Simulation summary

With DFT (PBEsol), we obtain for Y2Al in Pnma a cell parameter a of 6.490 angstrom, a unit cell dimension b of 5.061 angstrom, a c-axis length of 9.370 angstrom, a mass density of 4.420 g/cm^3, a mean distance to the closest neighbouring atom of 3.065 angstrom and a min. internuclear distance of 3.038 angstrom. Measurements on it find a = 6.642, b = 5.084, c = 9.469 Å (on the paper's own axes) and a density of 4.344 g/cm³ (X-ray density).